DFT-r2SCAN predicts that wurtzite CdSe (space group P63mc) (at 2 GPa) has an atomic volume of 27.9 A^3/atom. In the lab, CdSe (P63mc) at ambient pressure shows a volume of 28.05 Å³/atom (diffraction).
DFT-PBEsol predicts that MgCdGe2P3As (space group P1) (uniaxial strain ε = +1.5% along [010]) has an atomic volume of 22.7 A^3/atom.
PET-MAD-S 1.6 (machine-learned potential) gives Ta2Zr5 (space group I4/mmm) a G_Hill of 30.51 GPa, an aggregate Young's modulus Y (VRH) of 81.70 GPa, a c11 of 122.6 GPa, a c12 of 66.78 GPa, a c13 of 71.38 GPa and a c33 of 99.80 GPa.
HSE12s gives TaHfV2N4 (space group Pmm2) (at the lattice parameters of TaNbV2N4) a near-Fermi-level density of states (DOS, window half-width ≈ 0.2 eV) of 0.373 states/eV per atom.
SOGGA predicts that 1T-TaTe2 (space group P-3m1) has a theoretical energy band gap of 0.00 eV. In the lab, TaTe2 (C2/m) shows a band gap of 0 eV (metallic, no gap).
DFT-r2SCAN predicts that PtAlGe (space group F-43m) has a lowest zone-centre optic mode frequency (negative when imaginary) of 167.8 cm-1.
optPBE-vdW gives Rb2AgZrOF5 (space group I4mm) a formation energy per atom of -2.97 eV atom⁻¹.
DFT-HSE06 gives Ag3Tl3TeSe5 (space group Cm) a near-Fermi-level density of states (DOS, window half-width ≈ 0.4 eV) of 0.433 states/eV per atom.
DFT-PBEsol gives CsKTl2O2 (space group Cm) a G_Hill of 11.43 GPa, an aggregate Young's modulus Y (VRH) of 28.73 GPa, a Poisson's ratio from the Hill-averaged bulk and shear moduli of 0.257, a longitudinal wave velocity of the polycrystalline aggregate of 2.304 km/s and a v_t (polycrystal) of 1.318 km/s.
DFT-PBEsol gives BaPdSi3 (space group Fmm2) a near-Fermi-level density of states (DOS, window half-width ≈ 0.4 eV) of 0.339 states/eV per atom.
DFT-PBEsol gives Mo6IrCu (space group Pm-3) (remark: without LO-TO splitting) a highest Γ-point phonon frequency of 279 cm-1.
DFT-HSE06 predicts that β-HfMo2O8 (space group C2/c) has a theoretical direct gap E_g,dir of 4.554 eV.
HSEsol predicts that Al2Tl2TeSe3 (space group P3m1) has a near-Fermi-level density of states (DOS, window half-width ≈ 0.2 eV) of 0.048 states/eV per atom.
DFT-PBEsol predicts that In5N4P (space group R3m) (at 20 GPa) has a near-Fermi-level density of states (DOS, window half-width ≈ 0.2 eV) of 0.058 states/eV per atom.
M06-SX predicts that MgZn2O3 (space group I-4m2) (at 10 GPa) has a theoretical direct gap E_g,dir of 3.689 eV. As measured, MgZn2O3 (alloy, P63mc) has a band gap of 3.99 eV (film, optical transmission).
SevenNet-l3i5 (machine-learned potential) gives Rh2NiSb (space group I4/mmm) an atomic volume of 14.9 A^3/atom.
DFT (LDA) gives Al4N3P (space group I-42m) (at the lattice parameters of Ga4N3P) a theoretical direct gap E_g,dir of 1.208 eV.
r2SCAN+D3(BJ) gives W3S5Se (space group P3m1) a harmonic average of the effective mass of holes over crystal directions of 0.743 mₑ.
PET-OMat-S (machine-learned potential) predicts that HfAuZn (space group P-6m2) has a c44 of 31.71 GPa, a Poisson's ratio from the Hill-averaged bulk and shear moduli of 0.336, a longitudinal wave velocity of the polycrystalline aggregate of 3.665 km/s, a v_t (polycrystal) of 1.820 km/s and a θ_D from the mean sound velocity of 233.0 K.
PET-OMat-S (machine-learned potential) predicts that Mg2HgZnSe4 (space group P3m1) has a bulk modulus B_0 of 46 GPa.
DFT-PBEsol predicts that Ba2IrO4 (space group I4/mmm) has an atomic volume of 14.9 A^3/atom.
r2SCAN+SOC gives Hf2Ru6B (space group Fm-3m) a theoretical energy band gap of 0.00 eV.
DFT-HSE06 predicts that ZrTiSi (space group Ima2) (remark: doubtful: it includes the strain energy of another functional's geometry) has a formation energy per atom of -0.76 eV atom⁻¹.
rSCAN gives CuAl (space group P4/mmm) a near-Fermi-level density of states (DOS, window half-width ≈ 0.2 eV) of 0.280 states/eV per atom and a Fermi velocity averaged over the Fermi surface of 9.087 10⁵ m/s.
MS2 gives Ti4Ni3PtGe4 (space group P-43m) (remark: doubtful: it includes the strain energy of another functional's geometry) a mixing enthalpy with respect to F-43m TiPtGe and F-43m TiNiGe of 20.49 meV per atom.
DFT-r2SCAN predicts that PbCd3Se3S (space group Cm) has an average distance from Se to its 4 nearest neighbors of 2.732 Å and an average distance from S to its 4 nearest neighbors of 2.637 Å.
LAK gives VMo2N3 (space group R32) a formation energy per atom of -0.66 eV atom⁻¹.
DFT-PBEsol predicts that MgPt6Ag (space group Fm-3m) has an atomic volume of 15.2 A^3/atom.
AM05 predicts that MgGeN2 (space group R3m) has a formation energy per atom of -0.49 eV atom⁻¹.
r2SCAN+D3(BJ) predicts that 1T-TaS2 (uniaxial strain ∥ [11-20]: +3.6%, transverse dimensions constant) has an avg. NN distance r_NN of 2.466 Å, a min. S–1NN distance of 2.466 Å and a longest S–X distance (X = first-shell neighbor) of 2.482 Å.
DFT (LDA) gives B3N2P (space group I-4m2) (remark: doubtful: it includes the strain energy of another functional's geometry) a formation energy per atom of -0.73 eV atom⁻¹.
DFT-r2SCAN predicts that PtPdTe4 (space group P-3m1) has a lattice constant a of 4.059 Å, a c-axis length of 10.71 Å, a density of 8.823 g/cm³ and an avg. NN distance r_NN of 2.712 Å.